First-principles data

- rhombohedral SnSi₃₇ (space group R3), start: r²SCAN: GW (G0W0 from r2SCAN) calculated electronic band gap 1.27 eV
- tetragonal HfNi₂Si₂ (space group I4/mmm): r2SCAN meta-GGA cell volume per atom 13.3 Å3/atom
- tetragonal BaCuTeF (space group P4/nmm): r2SCAN meta-GGA formation enthalpy -2.14 eV atom⁻¹
- trigonal Na₃ScV₂O₈ (space group P-3): HSE06 hybrid DFT calculated electronic band gap 4.96 eV
- tetragonal KYNi₄As₄ (space group P4/mmm): r2SCAN meta-GGA cell volume per atom 18.1 Å3/atom
- tetragonal SrCN₂ (strontium carbodiimide) (space group I4/mcm), compare: structure: RPBE V_RPBE 14.98 Å3/atom, ΔEf (RPBE) -0.659 eV atom⁻¹; vs lab value: SrCN2 (R-3m): volume 17.12 Å³/atom (293 K, diffraction); SrCN2 (phase not stated): formation enthalpy -72.5 kcal/mol (298 K)
- Ge in Si(001) under +1% strain exposed to H at Δμ_H = −0.6 eV: VASP (PBE) γ_surf 0.875 J m-2, surface-clearing potential -0.954 eV, mean value of the surface stress 0.487 N/m, distance in Δμ to the closest phase boundary 0.35 eV, ΔE_seg -0.0377 eV
- Y2MgCu2 (space group P4/mbm): r2SCAN meta-GGA magnetic moment per atom 0.00 μ_B/atom
- RhOF (space group P21/c): r2SCAN meta-GGA cohesive energy 4.31 eV atom⁻¹
- rhombohedral HfCl₂ (hafnium(II) chloride) (space group R-3m): HSE06+D3 calculated min. direct gap 2.28 eV, volumetric mass density 6.91 g/cm³, signed distance to the hull of all other phases (positive above) 4 meV per atom
- B2 LiMg: r2SCAN meta-GGA cell volume per atom 20.2 Å3/atom
- tetragonal LiScHf₂Ge₂ (space group P-4m2): GGA-PBE cell volume per atom 18.5 Å3/atom
- orthorhombic CsErSiS₄ (space group P2₁2₁2₁): r2SCAN+rVV10 formation enthalpy -1.68 eV atom⁻¹
- orthorhombic CsBaPt₂ (space group Pmmn): GGA-PBE formation enthalpy -0.45 eV atom⁻¹
- monoclinic Mg₂AlO₂(BO₃) (space group P2/m): r2SCAN meta-GGA self-trapping energy EST of a hole 0.77 eV, self-trapped hole level depth 2.10 eV
- defect chalcopyrite CdAl₂Te₄ (space group I-4): HSE06 hybrid DFT calculated electronic band gap 2.52 eV
- rhombohedral Rh₈Cu₃Sn₆ (space group R-3): GGA-PBEsol cell volume per atom 15.7 Å3/atom
- orthorhombic AcRhSb (space group Pnma): r2SCAN meta-GGA cell volume per atom 25.2 Å3/atom
- tetragonal ScCu₄Al₈ (space group I4/mmm), Hᵢ: r2SCAN meta-GGA binding energy for single-H insertion -0.69 eV, change in cell volume induced by one extra hydrogen atom 2.7 Å3, Δμ_tot of the cell upon incorporation of a single H atom 0.00 μ_B
- hexagonal BaAlSi (space group P6₃/mmc): r2SCAN+rVV10 cell volume per atom 27.5 Å3/atom
- tetragonal Cd₂Ge₅Se₁₂ (space group I-4), Agᵢ: r2SCAN+rVV10 binding energy for single-Ag insertion -0.73 eV, change in cell volume induced by one extra silver atom 26.5 Å3, Δμ_tot of the cell upon incorporation of a single Ag atom 0.86 μ_B
- Ru: the Ru(0001) surface with 2 Cl and 1 Cu added, and 1 Ru removed, structure 14f421: our DFT code (PBEsol) energy relative to the initial configuration -0.33 eV
- monoclinic MgZrSb₂O₈ (space group P2): HSE06 hybrid DFT calculated electronic band gap 4.68 eV
- tetragonal LiTbCl₄(001) slab (space group I4₁/a): r2SCAN+rVV10 ΔE_ads(CO) with the XC functional of this run -0.45 eV
- Ba2MgB6O12 (space group R-3): HSE06 hybrid DFT calculated electronic band gap 7.32 eV; vs lab value: optical gap 6.97 eV (single crystal, UV transmission cut-off)
- tetragonal Lu₂Co₃Si₅ (space group P4/mnc): GGA-PBEsol (remark: the magnetic order is undecided) magnetic moment per atom 0.01 μ_B/atom
- Hg2Br2ClF (space group Cm): r2SCAN+rVV10 magnetic moment per atom 0.00 μ_B/atom
- Ca3Sn4Se7 (space group I4/mmm): r2SCAN+rVV10 cell volume per atom 26.5 Å3/atom
- LiAc2Ir3 (space group R-3m), (0001) surface: GGA-PBE γ_surf 0.90 J m-2
- hexagonal Mg₂OsSi₃ (space group P6₃/mmc): r2SCAN meta-GGA formation enthalpy -0.32 eV atom⁻¹
- LaIrZnSnSi (space group P4/nmm), (112) surface: r2SCAN meta-GGA work function 3.95 eV
- cubic titanium trialuminide: r2SCAN meta-GGA cell volume per atom 15.5 Å3/atom